Computed values

Sn5C (P3m1) by WC => electronic density of states near the Fermi level (within about 0.2 eV) 0.302 states/eV per atom
Cu5IrTi2 (C222) by HSE06 => calculated bandgap energy 0.0 eV
HgCd2SSe2 (Cmc21) by LDA (remark: doubtful: the gap is so narrow that the bands may be crossed or inverted) => calculated bandgap energy 0.0 eV
CoTa5 (Cmmm) by HSEsol => electronic density of states near the Fermi level (within about 0.2 eV) 0.534 states/eV per atom, spin polarization ratio near the Fermi energy -3.30 %, largest local spin magnetic moment μ_spin 1.772 μB
BaAg2PtSi (I4mm) by GGA-PBEsol => V/N 21 Å^3/atom
Zn2Hg3Te5 (I-4m2), uniaxial strain ∥ [001]: -1.2% by r²SCAN => average transverse strain 0.472 %
Hg8S6TeSe (Pm) by HSE06 => V/N 27 Å^3/atom
MnTeF (P3m1) by LDA (remark: not the ground state) => net spin moment 1.4 μB/atom
B2PAs (I-42d) by HISS => calculated bandgap energy 2.2 eV
Rh3Pt (Pmm2) by BEEF-vdW => electronic density of states near the Fermi level (within about 0.2 eV) 2.080 states/eV per atom, average vF 2.753 10⁵ m/s
Pd3Mo (I4/mmm) by r²SCAN => V/N 15 Å^3/atom
stannite ZnCu2SiTe4, uniaxial strain ∥ [110]: -0.75% by GGA-PBEsol => lowest zone-center optical phonon frequency (negative if imaginary) 52.02 1/cm
SnPt2La (R-3m), lattice fixed to that of LaPt2Ga by WC+SOC => electronic density of states near the Fermi level (within about 0.2 eV) 0.571 states/eV per atom, average vF 5.664 10⁵ m/s
CaSrBa2 (Cmmm) by GGA-PBEsol => lowest zone-center optical phonon frequency (negative if imaginary) 20.13 1/cm, EPC constant λ 0.267, 300 K electron mean free path 8.083 nm
Zn3CdS4 (P-4m2) by HSE06 => calculated bandgap energy 2.9 eV; vs measured: Cd0.25Zn0.75S (alloy, P63mc): band gap 3.2 eV (film, optical absorption)
silicon(IV) oxide (SiO2) (I-4) by HSE06 => calculated bandgap energy 7.6 eV; vs measured: SiO2 (quartz, P3121): band gap 9.0 eV (approximate)
Sn2RbCsF6 (Amm2) by PET-MAD-S 1.6 (machine-learned potential) => V/N 22 Å^3/atom
AlIn5P4Sb2 (P3m1), uniaxial strain ∥ [1-100]: -0.75% by r²SCAN => lowest zone-center optical phonon frequency (negative if imaginary) 26.17 1/cm
BeHgC4N4S4 (I-4) by DD-r2SCANH => calculated Eg (direct) 5.217 eV
CdTl4P4S (R3m), at 1 GPa by LDA => V/N 26 Å^3/atom
Zn2Ge2P2SbAs (P1) by HSE06 (remark: without LO-TO splitting) => ω_max(Γ) 375 1/cm
ZnOsCs2C6N6 (Fm-3m) by r²SCAN => strong-absorption edge at α = 10 × 10⁴ cm⁻¹ 4.791 eV, R(589 nm) 9.871 %, refractive index at 589 nm 1.916, optical extinction coefficient at a wavelength of 589 nm 0.000, refractive index at 193 nm 1.544, optical extinction coefficient at a wavelength of 193 nm 0.741
In2PSb (Cm) by evGW0@r2SCAN => calculated bandgap energy 0.5 eV
tricopper nitride (Cu3N) (Pm-3m), (110)-plane biaxial strain: +2.4% by GGA-PBEsol => V/N 14 Å^3/atom; vs measured: unstrained Cu3N (Pm-3m): volume 13.87 Å³/atom (diffraction)